stannite-type SnHgCu2Se4 (+1.2% (001) biaxial strain) was studied in PET-OMAD-S (machine-learned potential), where its atomic volume equals 24.3 Å³/atom. As measured, unstrained SnHgCu2Se4 (I-42m) has a volume of 24.25 Å³/atom (diffraction).
Within DFT-r2SCAN, Zr3Ti3GaBi2 [P-62m] (+1.6% biaxial strain in the (0001) plane) is found to have an atomic volume of 21.1 Å³/atom.
Within DFT-PBEsol, Al2NiV2B2 [Cmmm] is found to have an atomic volume of 10.5 Å³/atom.
Within DFT-r2SCAN, PtRhMo2 [Cmmm] is found to have an atomic volume of 14.9 Å³/atom.
Within HISS+SOC, GaAu6Pd [I4/mmm] is found to have an atomic volume of 16.7 Å³/atom.
Al4PtRu3 [R-3m] (-0.75% (0001) biaxial strain) was studied in DFT-PBEsol, where its atomic volume equals 13.2 Å³/atom.
Within DFT-HSE06, Cu2BeGeTe4 [I-4] is found to have an atomic volume of 25.6 Å³/atom.
In2AlBN4 [P-6m2] was studied in SevenNet-0 (machine-learned potential), where its atomic volume equals 12.3 Å³/atom.